{"formula": "Ge2SSe", "sg": "Cm", "case": "(010) surface, 9.6 Å film", "xc": "GLLB-SC", "calculated lowest direct bandgap [eV]": 1.213, "experiment": "bulk Ge2SSe (alloy, Pnma): smallest direct gap = 1.38 eV (polarised absorption and photoreflectance)"}